Q: What does HSE06 give for monoclinic Ag2In2STe3 in C2 (pressurized to 3 GPa)?
A: The lattice parameter a is 13.55 Å, the lattice parameter b is 6.303 Å, the lattice constant c is 6.194 Å, the density is 6.016 g/cm^3, the average nearest-neighbour interatomic distance is 2.585 Å and the smallest first-neighbour distance of silver is 2.495 Å.

Task: estimate the PBEsol result for cubic magnesium tungsten oxide (Mg6WO8) in Fm-3m.
Answer: cell volume per atom 10.2 Å3/atom

Q: What does r²SCAN give for monoclinic AuAg2Sn4 intermetallic in C2/m (-3% biaxial strain parallel to (001))?
A: The largest Au–ligand distance in the first coordination shell is 2.956 Å and the strain component in the direction normal to (001) is 4.027 %.

Q: What does PBEsol give for monoclinic ReMoPBi3 in Cm?
A: The cell volume per atom is 21.0 Å3/atom.

Q: What does SCAN give for tetragonal Ti3Fe4Ga intermetallic in P4/mmm?
A: The formation energy from the elements is -0.32 eV atom⁻¹.

Q: What does TM give for Cd5S4Se in I4/m (+2% uniaxial strain along [001], other dimensions held)?
A: The 50th-percentile optical transition energy is 4.453 eV, the strain-induced change in total energy is 2.878 meV per atom and the applied uniaxial stress (σ > 0 for tension) is 2.552 GPa.

Q: What does rev-vdW-DF2 give for calomel (HgCl)?
A: The theoretical smallest direct gap is 2.973 eV.

Task: estimate the PBEsol result for rhombohedral indium aluminum phosphide (InAl6P7) in R3m (uniaxial strain ∥ [11-20]: +2%).
Answer: theoretical smallest direct gap 1.784 eV

Task: estimate the SevenNet-l3i5 (machine-learned potential) result for orthorhombic zirconium titanium chromium nitride (Zr2TiCrN4) in Imma.
Answer: compression modulus 220 GPa

Q: What does r²SCAN give for tetragonal MnPt5Ga4 intermetallic in P4/mmm?
A: The magnetic moment is 0.43 μ_B/atom.

Q: What does SevenNet-l3i5 (machine-learned potential) give for trigonal SrCu2GeS4 in P3221 (uniaxial strain ∥ [11-20]: +3%)?
A: The cell volume per atom is 21.4 Å3/atom.
In experiments on unstrained SrCu2GeS4 (P32), the volume is 20.81 Å³/atom (diffraction).

Task: estimate the SevenNet-l3i5 (machine-learned potential) result for cubic ScNi4Zn intermetallic in F-43m.
Answer: compression modulus 162 GPa

Q: What does r²SCAN give for monoclinic zirconium hafnium aluminum nitride (Zr4HfAlN6) in C2/m (-1% biaxial strain parallel to (001))?
A: The theoretical bandgap energy is 0.00 eV.

Q: What does rev-vdW-DF2 give for triclinic WOBr2I2 in P-1 (P-1 configuration, 57% heteroatomic pairs)?
A: The formation energy from the elements is -1.04 eV atom⁻¹.

Q: What does HSE06 give for BaFeO2H in P4/mmm (spins parallel)?
A: The highest spin moment of any atom is 4.172 μ_B.

Task: estimate the PBEsol result for tetragonal TaVSi2As2 in P4mm (+3.6% biaxial strain parallel to (110)).
Answer: cell volume per atom 15.9 Å3/atom

Q: What does rev-vdW-DF2 give for orthorhombic VOBr2 in Immm (FM spin arrangement)?
A: The formation energy from the elements is -1.62 eV atom⁻¹.

Task: estimate the r²SCAN result for monoclinic tantalum tungsten silicide (TaW3Si8) in C2/m (shear strain of +1.2% between the [001] and [010] directions).
Answer: average nearest-neighbour interatomic distance 2.614 Å, smallest first-neighbour distance of tantalum 2.630 Å and largest Ta–ligand distance in the first coordination shell 2.653 Å

Q: What does PBEsol give for monoclinic lutetium chromium carbide (Lu2Cr2C3) in C2/m?
A: The cell volume per atom is 12.4 Å3/atom.

Q: What does r2SCAN+SOC give for CuPo in F-43m?
A: The cell volume per atom is 28.1 Å3/atom.

Task: estimate the HSEsol result for orthorhombic FeCo4Pt6Zn intermetallic in Pmm2.
Answer: magnetic moment 1.16 μ_B/atom

Task: estimate the PBEsol+DMFT result for hexagonal cobalt tungsten arsenide (CoWAs2) in P63/mmc (lattice parameters set to CoWP2 values).
Answer: largest screened d-shell local moment in the paramagnetic phase 0.052 μ_B, largest instantaneous d-shell magnetic moment 1.283 μ_B and effective mass enhancement 1.129

Task: estimate the r²SCAN result for rhombohedral calcium indium cadmium chloride (CaIn2CdCl6) in R3 (remark: doubtful: two programs disagree under PBEsol).
Answer: theoretical bandgap energy 3.86 eV

Q: What does MACE-MPA-0 (machine-learned potential) give for Al2ZrO5 in Cmcm?
A: The cell volume per atom is 11.6 Å3/atom.

Q: What does LAK give for cubic NbFe2 intermetallic in Fd-3m (FM spin arrangement)?
A: The magnetic moment is 1.53 μ_B/atom.

Q: What does r²SCAN give for Mn6Ge2P in P-62m (spins ferromagnetic) (remark: doubtful: it relaxed to a cell whose proportions differ from the given one's by over 8%)?
A: The mean density of states in a window of roughly ±0.2 eV centred on E_F is 0.268 states/eV per atom, the electron spin polarization in an energy window around E_F is -29.54 % and the highest spin moment of any atom is 3.356 μ_B.

Q: What does HSE06 give for tetragonal hafnium tantalum molybdenum germanide (HfTaMo2Ge2) in P4mm?
A: The frequency of the lowest Γ-point optical mode (negative values denote imaginary frequencies) is 80.23 cm⁻¹.

Q: What does HISS give for CuOF in C2/m (on the lattice of AgOF)?
A: The magnetic moment is 0.33 μ_B/atom.

Q: What does r²SCAN give for tetragonal CoPtCuAl5 intermetallic in P4mm?
A: The power reflection coefficient at 589 nm is 67.31 %, the 589 nm refractive index is 2.611, the optical constant k at λ = 589 nm is 4.349 and the optical constant k at λ = 193 nm is 2.006.

Task: estimate the optB88-vdW result for Sc2GeO4 in Fd-3m (at 12 GPa).
Answer: theoretical bandgap energy 1.68 eV

Q: What does PBEsol give for tetragonal Rh8Cu intermetallic in I4/mmm?
A: The cell volume per atom is 13.3 Å3/atom.

Task: estimate the PET-OMat-S (machine-learned potential) result for tetragonal La2Ni2SnSiAs2 in P4mm.
Answer: Hill-averaged shear modulus G_H 35.24 GPa, Hill Young's modulus E_H 91.14 GPa, elastic stiffness constant C11 131.6 GPa, elastic stiffness constant C12 58.26 GPa, elastic stiffness constant C13 40.87 GPa and elastic stiffness constant C33 120.9 GPa